## ZnNaCO3F (space group P-6m2), 2 GPa
MACE-MPA-0+D3(BJ) (machine-learned potential) results
V/N: 11.4 Å^3/atom

## YTaO4 (space group P-4m2)
r2SCAN results
V/N: 11.4 Å^3/atom
experimental value: YTaO4 (P2/c): volume = 12.21 Å³/atom (diffraction)

## AgMo3 (space group P2/m), under uniaxial strain of -1.5% in the [100] direction
EAM (force field) results
V/N: 16.2 Å^3/atom

## GeSe (space group P63/mmc)
rev-vdW-DF2 results
V/N: 22.9 Å^3/atom
experimental value: GeSe (Pnma): volume = 22.91 Å³/atom (diffraction)

## In2Ba3O6 (space group I4/mmm)
PBEsol results
V/N: 17.3 Å^3/atom
experimental value: volume = 17.33 Å³/atom (diffraction)

## Al2CoO4 spinel, biaxial ε∥ = +1.2%, (001) plane
PET-OMat-S (machine-learned potential) results
V/N: 9.9 Å^3/atom

## Fe2BiTiO6 (space group R3), biaxial ε∥ = +2%, (0001) plane
CHGNet 0.3.0 (machine-learned potential) results
V/N: 12.3 Å^3/atom

## NiRuSi4 (space group R-3m)
optB86b-vdW results
V/N: 14.2 Å^3/atom

## Pd3IrSi4 (space group Pm), 8 GPa
PBE results
V/N: 14.3 Å^3/atom

## Al5GaP3As3 (space group P3m1)
PBEsol results
V/N: 21.6 Å^3/atom

## WGe2 (space group I4/mmm), under uniaxial strain of -0.75% in the [001] direction
MACE-MPA-0 (machine-learned potential) results
V/N: 15.4 Å^3/atom

## wurtzite InSb (space group P63mc), biaxial ε∥ = +1.2%, (11-20) plane
PET-OMAD-S+D3(BJ) (machine-learned potential) results
V/N: 33.8 Å^3/atom
experimental value: unstrained InSb (F-43m): volume = 34.12 Å³/atom (diffraction)

## MoTaHfC3 (space group P-3m1), 20 GPa
MACE-MPA-0 (machine-learned potential) results
V/N: 10.8 Å^3/atom

## NbIr2BiS8 (space group Pmn21)
PBE+D3(BJ) results
V/N: 19.9 Å^3/atom

## wurtzite GaSb, biaxial ε∥ = +1%, (0001) plane
vdW-DF-C09 results
V/N: 29.8 Å^3/atom

## Ag2InSn (space group P4/mmm)
PBEsol results
V/N: 20.4 Å^3/atom

## VDyC4 (space group Pbam)
PBE results
V/N: 9.5 Å^3/atom

## ZnMgO2 (space group C2/m)
r²SCAN+D3(BJ) results
V/N: 9.4 Å^3/atom

## wurtzite GaN (space group P63mc)
RPBE results
V/N: 12.0 Å^3/atom
experimental value: volume = 11.52 Å³/atom (diffraction)

## CuGaRbAs2 (space group P-4m2), 4 GPa
LDA results
V/N: 23.2 Å^3/atom

## Ni2SrBa2O5 (space group Immm)
PBE+U results
V/N: 16.1 Å^3/atom

## rocksalt AgCl, biaxial ε∥ = +0.8%, (111) plane
MACE-MPA-0 (machine-learned potential) results
V/N: 22.3 Å^3/atom
experimental value: unstrained AgCl (Fm-3m): volume = 21.33 Å³/atom (diffraction)

## NaCl-type KH
LDA results
V/N: 20.5 Å^3/atom
experimental value: volume = 23.15 Å³/atom (diffraction)

## zinc-blende HgSe (space group F-43m), at 0.5 GPa
PBE results
V/N: 30.5 Å^3/atom
experimental value: HgSe (F-43m) at ambient pressure: volume = 28.15 Å³/atom (diffraction)

## SnSi4Ge5 (space group I-4m2)
SevenNet-0 (machine-learned potential) results
V/N: 23.2 Å^3/atom

## MoRuGeSi3 (space group P4mm)
LDA results
V/N: 13.3 Å^3/atom

## stishovite (SiO2) (space group P42/mnm), 3 GPa
rigid-ion Morse (force field) results
V/N: 8.3 Å^3/atom
experimental value: SiO2 (P42/mnm) at ambient pressure: volume = 7.77 Å³/atom (300 K, diffraction)

## VNbCB (space group R3m)
LDA results
V/N: 10.2 Å^3/atom

## Si3C5 (space group P-43m), biaxial ε∥ = -2.25%, (001) plane
PBE results
V/N: 9.0 Å^3/atom

## sphalerite-type CdSe
PET-OMAD-S+D3(BJ) (machine-learned potential) results
V/N: 27.3 Å^3/atom
experimental value: CdSe (P63mc): volume = 28.05 Å³/atom (diffraction)

## ZnMgSSe (space group P3m1)
r2SCAN results
V/N: 22.7 Å^3/atom

## Fe2BaP2 (space group I4/mmm), 5 GPa
PET-OMat-S (machine-learned potential) results
V/N: 17.2 Å^3/atom
experimental value: Fe2BaP2 (I4/mmm) at ambient pressure: volume = 18.35 Å³/atom (diffraction)